Simulation summary

crystal & symmetry & method & volume [Å³/atom] & observed \\
\hline
TiMo$_{3}$C$_{4}$ & P$\bar{6}$m2, No. 187 & MACE-MPA-0 (machine-learned potential) & 10.4 & - \\
ordered Sn$_{0.5}$Si$_{0.5}$ & Pmma, No. 51 & PET-MAD-S 1.6 (machine-learned potential) & 27.0 & - \\
MgIn$_{2}$S$_{4}$ (magnesium indium sulfide) & Fd$\bar{3}$m, No. 227 & DFT-PBE & 23.1 & volume 21.80 Å³/atom (diffraction) \\
In2AlGa5As8 & Cm & DFT-PBEsol & 24.2 & - \\
CoNiGeSi & Pmm2 & DFT-PBEsol & 11.8 & - \\
ferroelectric LN & R3c, No. 161 & MACE-MPA-0+D3(BJ) (machine-learned potential) & 10.8 & volume 10.62 Å³/atom (293 K, diffraction) \\
chalcopyrite AgGaSe2 & I-42d & SevenNet-0 (machine-learned potential) & 25.8 & volume 24.42 Å³/atom (diffraction) \\
α-hafnium nitride chloride & - & optB88-vdW & 19.2 & - \\
WSSe & R3m, No. 160 & PET-OMAD-S+D3(BJ) (machine-learned potential) & 17.6 & - \\
ordered InP$_{0.25}$As$_{0.5}$Sb$_{0.25}$ & Pmm2, No. 25 & DFT (LDA) & 27.9 & - \\
In$_{3}$Al$_{2}$N$_{2}$As$_{3}$ & Cm, No. 8 & MACE-MPA-0 (machine-learned potential) & 20.2 & - \\
ferroelectric lithium tantalate & - & PET-MAD-S 1.6 (machine-learned potential) & 10.5 & volume 10.57 Å³/atom (293 K, diffraction) \\
ScBiSb$_{2}$Te$_{6}$ & Cm, No. 8 & rVV10 & 34.0 & - \\
Ga4AlSb5 & Cm & DFT-r2SCAN & 29.0 & - \\
MgCdZnO3 & Cm & MACE-MPA-0 (machine-learned potential) & 13.8 & - \\
BaGa$_{3}$Au$_{2}$ & P$\bar{3}$m1, No. 164 & PET-OMAD-S (machine-learned potential) & 21.7 & - \\